Mg2Pt3O8 (magnesium platinum oxide) (space group P6_3mc) | LDA+U | calculated energy gap: 1.02 eV
Al-Pt compound AlPt3 (space group Pm-3m), fixed MnPt3 cell | PBEsol | second-order elastic constant C44: 131.1 GPa | νH: 0.314 | vL (polycrystal): 4.774 km/s | S-wave velocity of the polycrystalline material: 2.485 km/s | Debye temperature ΘD from the average sound velocity: 339.4 K
HfZrW2Mo2 (space group Imm2), +1.5% biaxial strain in the (001) plane | SCAN | density of electronic states g(E) within roughly 0.2 eV on either side of the Fermi level: 0.472 states/eV per atom
germanium carbide (space group Imm2) | r2SCAN+rVV10 | calculated energy gap: 0.00 eV
Ni3Cu5 (space group Cm), +2.25% biaxial strain in the (001) plane | revPBE (remark: doubtful) | density of electronic states g(E) within roughly 0.2 eV on either side of the Fermi level: 0.775 states/eV per atom
spinel sodium tungstate, -1.5% strain applied along the [111] axis | PBEsol | electron effective mass: 0.52 m0
AlB5N6 (space group Cm), -1.2% (100) biaxial strain | LDA | length of lattice vector a: 13.87 Å | b lattice parameter: 2.583 Å | unit cell dimension c: 4.249 Å | mass density: 3.600 g/cm^3 | average nearest-neighbor distance ⟨dNN⟩: 1.558 Å | shortest N–X distance (X in the first shell): 1.484 Å
MgZnHf2O6 (magnesium zinc hafnium oxide) (space group R3), -2.4% (0001) biaxial strain | r2SCAN | volume per atom: 11.1 A^3/atom
HgB2CSn (space group Pmn2_1) | rev-vdW-DF2 | ΔEf: 0.68 eV atom⁻¹
Sc3Y2Al3N8 (scandium yttrium aluminum nitride) (space group Cm), fixed Sc3In2Al3N8 cell | LDA | calculated energy gap: 0.48 eV
YSc2Al3N6 (yttrium scandium aluminum nitride) (space group C2/m), -2% (001) biaxial strain | PBEsol | distance from Y to its farthest first-shell neighbor: 2.261 Å | lattice strain perpendicular to the (001) planes: 0.831 %
fcc Fe (space group Fm-3m) | PBE (remark: not the ground state; doubtful) | density of electronic states g(E) within roughly 0.2 eV on either side of the Fermi level: 1.482 states/eV per atom | second-order elastic constant C11: 337.8 GPa | second-order elastic constant C12: 148.7 GPa | νH: 0.228 | vL (polycrystal): 6.738 km/s [experiment: C11 = 154 GPa (fcc, 1428 K), C12 = 122 GPa (γ (fcc), single crystal, 1428 K, adiabatic, approximate); Fe (phase not stated): Poisson's ratio = 0.284 (120 K), longitudinal speed of sound = 5950 m/s (polycrystal, 293 K, isotropic, unbounded solid)]
Ge2Si (space group I-4m2), +1% (001) biaxial strain | MACE-MPA-0 (machine-learned potential) | volume per atom: 22.4 A^3/atom
VWSe4 (vanadium tungsten selenide), ultrathin sheet, biaxial in-plane strain ε = +1% | LDA (remark: doubtful: the smearing may have much effect on the result) | net magnetization: 0.00 μ_B/atom
SiGe (space group Ama2) | PBE (remark: without LO-TO splitting) | highest Γ-point phonon frequency: 456 cm⁻¹ [experiment: Si0.5Ge0.5 (diamond-type random alloy, Fd-3m): highest zone-centre phonon = 490 cm⁻¹ (film, 300 K, Raman scattering)]
La2YLuO6 (lanthanum yttrium lutetium oxide) (space group Pm), +1.5% strain applied along the [100] axis | PBE | length of lattice vector a: 6.026 Å | b lattice parameter: 3.773 Å | unit cell dimension c: 6.598 Å | mass density: 7.059 g/cm^3 | average nearest-neighbor distance ⟨dNN⟩: 2.266 Å | shortest Lu–X distance (X in the first shell): 2.177 Å
BaCaTi2O6 (space group P4/mmm), +1.5% biaxial strain in the (110) plane | r2SCAN | volume per atom: 12.4 A^3/atom
Mg2ZnO3 (magnesium zinc oxide) (space group P-3m1), +0.8% strain applied along the [1-100] axis | rigid-ion Morse (force field) | volume per atom: 9.4 A^3/atom
HfTa2Nb2C5 (hafnium tantalum niobium carbide) (space group Imm2) | PBE | length of lattice vector a: 3.193 Å | b lattice parameter: 4.500 Å | unit cell dimension c: 15.96 Å | mass density: 11.39 g/cm^3 | average nearest-neighbor distance ⟨dNN⟩: 2.242 Å | shortest Hf–X distance (X in the first shell): 2.250 Å
YScAl4N6 (yttrium scandium aluminum nitride) (space group Cm) | r2SCAN | mass density: 3.764 g/cm^3 | average nearest-neighbor distance ⟨dNN⟩: 1.933 Å | length of lattice vector a: 5.697 Å | b lattice parameter: 9.967 Å | unit cell dimension c: 5.063 Å | conventional-cell β: 90.11 °
molybdenum mononitride (space group P6_3/mmc), -0.8% (0001) biaxial strain | optB88-vdW | density of electronic states g(E) within roughly 0.2 eV on either side of the Fermi level: 0.379 states/eV per atom
HgZnSSe (space group R3m) | LDA | volume per atom: 23.1 A^3/atom
Pb6ZnSe7 (space group R-3m), +2.4% uniaxial strain along [0001] | PET-OMAD-S (machine-learned potential) | volume per atom: 26.9 A^3/atom
MgAl2HfO6 (space group Pmma), Pmma order with 67% unlike pairs | PBEsol | electron effective mass: 0.80 m0
Y-Cr-Fe compound YCr5Fe7 (space group Imm2) | PBEsol | calculated energy gap: 0.00 eV
Y-Ga compound YGa3 (space group Pm-3m) | LAK (remark: doubtful) | mean Fermi velocity ⟨vF⟩: 8.122 10⁵ m/s
Mg2CdZnO4 (magnesium cadmium zinc oxide) (space group P4/mmm) | SevenNet-0 (machine-learned potential) | volume per atom: 11.1 A^3/atom
scandium tantalate (space group Cmc2_1) | PBEsol | calculated minimum direct band gap: 3.452 eV
RuO2 (space group P42/mnm), at 9 GPa | PBEsol | length of lattice vector a: 4.410 Å | unit cell dimension c: 3.079 Å | mass density: 7.380 g/cm^3 | average nearest-neighbor distance ⟨dNN⟩: 1.910 Å | shortest Ru–X distance (X in the first shell): 1.910 Å | distance from Ru to its farthest first-shell neighbor: 1.957 Å [experiment: RuO2 (rutile, P42/mnm) at ambient pressure: density = 6.97 g/cm³; RuO2 (tetragonal, P42/mnm) at ambient pressure: a = 4.51, c = 3.11 Å]
HfSi4C5 (space group P3m1), fixed GeSi4C5 cell | PBEsol | calculated minimum direct band gap: 1.011 eV
antiperovskite Co3SnC (space group Pm-3m), without spin polarization | PBEsol | density of electronic states g(E) within roughly 0.2 eV on either side of the Fermi level: 1.185 states/eV per atom | energy difference ΔE relative to the calculation started from ferromagnetic (FM) order: 11.86 meV per Co atom
NaLiTa2O6 (sodium lithium tantalum oxide) (space group R3) | PBE | mass density: 6.496 g/cm^3 | average nearest-neighbor distance ⟨dNN⟩: 1.998 Å | length of lattice vector a: 5.332 Å | unit cell dimension c: 15.20 Å | first-shell ⟨d⟩ at the Ta site: 1.984 Å